Computed values

With DFT-HSE06, we obtain for Co2Yb (I41/amd, No. 141) a calculated band gap of 0.00 eV.
Calculations on GaInPSb (Pmm2, No. 25) (fixed InGaAsSb cell) with DFT-r2SCAN yield a mean distance to the nearest neighbour of 2.616 Å and a mean distance from the P site to its 4 nearest neighbours of 2.536 Å.
With DFT-PBEsol, we obtain for Pd5TiSi4 (P4/mmm, No. 123) (fixed TiRu5Si4 cell) a density of states within about 0.2 eV of the Fermi level of 0.540 states/eV per atom, a spin polarisation near the Fermi level of 2.02 % and a largest spin moment on one atom of 0.331 μB.
Calculations on AlGaCu2Se4 (I-4, No. 82) (+3.6% [110]/[001] shear strain) with DFT-r2SCAN yield a lowest optical phonon at the zone centre (negative if imaginary) of 65.03 cm⁻¹.
Calculations on Li2CsSb (Pmmn, No. 59) with DFT-PBEsol yield a volume of 30.7 Å³/atom.
Calculations on MgSnTe (F-43m) (on the lattice of MgPtTe) with DFT-PBEsol yield a calculated band gap of 0.00 eV.
Calculations on Ru2ZrHfSb2 (P-4m2, No. 115) (uniaxial [110] strain of +2.4%, laterally clamped) with DFT-r2SCAN (remark: without LO-TO splitting) yield a top optical phonon of 197 cm-1.
With DFT-PBEsol, we obtain for Sc2Pt3Zn (P-3m1) a volume of 16.2 Å³/atom.
With DFT-r2SCAN, we obtain for W2TiCN2 (P3m1, No. 156) a lowest optical phonon at the zone centre (negative if imaginary) of 119.5 cm⁻¹.
With v2-sregTM, we obtain for SnSeTe (P-3m1, No. 164) (biaxially strained by -3% in the (0001) plane) a density of states within about 0.2 eV of the Fermi level of 0.412 states/eV per atom.
In experiments on unstrained Ta2O5 (Amm2), the band gap is 4.0 eV (powder, diffuse reflectance). Calculations on Ta2O5 (tantalum(V) oxide) (Pmmn, No. 59) (biaxially strained by -1% in the (001) plane) with HSE03 yield a calculated band gap of 3.78 eV.
With MACE-MPA-0 (machine-learned potential), we obtain for D022 Pt3Ta (I4/mmm, No. 139) a bulk modulus of 297 GPa.
With DFT-PBEsol, we obtain for LaYCo2 (Amm2) a volume of 20.6 Å³/atom.
Calculations on Fr2BaSrF6 (Fm-3m) (+1% biaxial strain in the (111) plane) with DFT-HSE06 yield a volume of 24.5 Å³/atom.
With DFT-HSE06, we obtain for Mg3Zn2O5 (C2/m) (+0.75% biaxial strain in the (010) plane) a calculated smallest direct gap of 4.688 eV, an energy relative to the unstrained cell of 1.232 meV/atom and a mean in-plane stress, positive in tension of 2.753 GPa.
With DFT (LDA), we obtain for CuAu2Mg3 (Cmmm, No. 65) (remark: doubtful: it includes the strain energy of another functional's geometry) an energy of formation of -0.46 eV/atom.
Calculations on KRb2CsS2 (P-4m2, No. 115) with rev-vdW-DF2 yield a volume of 38.7 Å³/atom.
With WC, we obtain for GaCo2Ge (Fm-3m, No. 225) (biaxially strained by +1.5% in the (001) plane) a density of states within about 0.2 eV of the Fermi level of 0.413 states/eV per atom, a mean Fermi velocity of 4.517 10⁵ m/s, a spin polarisation near the Fermi level of 28.57 % and a largest spin moment on one atom of 0.651 μB.
With HISS+SOC, we obtain for CuZr4Hf (P4/mmm, No. 123) a calculated band gap of 0.00 eV.
With DFT-r2SCAN, we obtain for Ir2SrGe2 (Fmmm, No. 69) a volume of 19.0 Å³/atom.
With DFT-HSE06, we obtain for Al3Fe2Mn (Cmmm, No. 65) a density of states within about 0.4 eV of the Fermi level of 0.284 states/eV per atom and a largest spin moment on one atom of 3.687 μB.
With DFT-r2SCAN, we obtain for In5GaAl2O12 (P1) (+1% biaxial strain in the (100) plane) a volume of 11.6 Å³/atom.
With DFT-PBEsol, we obtain for CdAuBaGe2 (I-4m2, No. 119) a bulk modulus of 66 GPa.
Calculations on Ga2Sr3O6 (I4/mmm, No. 139) with DFT-PBEsol yield a bulk modulus of 122 GPa.
Calculations on KLiSO4 (lithium potassium sulphate) (F-43m, No. 216) with DFT-PBEsol yield a Poisson's ratio (Hill average) of 0.426.
Calculations on NiGeF6 (R-3, No. 148) with r2SCAN-L yield a largest spin moment on one atom of 1.750 μB.
With DFT-HSE06, we obtain for PbLiN (P63mc, No. 186) a calculated band gap of 1.77 eV.
With SevenNet-l3i5 (machine-learned potential), we obtain for PbLiNO (R3m, No. 160) a shear modulus (Hill average) of 24.42 GPa, a Young's modulus (Hill average) of 64.73 GPa, an elastic constant C11 of 117.0 GPa, an elastic constant C12 of 50.80 GPa, an elastic constant C13 of 32.51 GPa and an elastic constant C33 of 97.08 GPa.
With PET-OMat-S (machine-learned potential), we obtain for CsRbNa4Cu2S4 (Cmmm) a highest zone-centre vibration of the computed cell of 419.1 cm⁻¹.
Calculations on Sr2STe (P4/mmm, No. 123) (fixed Ba2STe cell) with SG4 (remark: without LO-TO splitting) yield a top optical phonon of 130 cm-1.
Calculations on WZn2MgO6 (R3, No. 146) with DFT-PBEsol yield a mean electron mass of 1.30 m_e.
Calculations on Sn2SSeTe2 (P3m1, No. 156) with vdW-DF-cx yield a lowest optical phonon at the zone centre (negative if imaginary) of 26.69 cm⁻¹.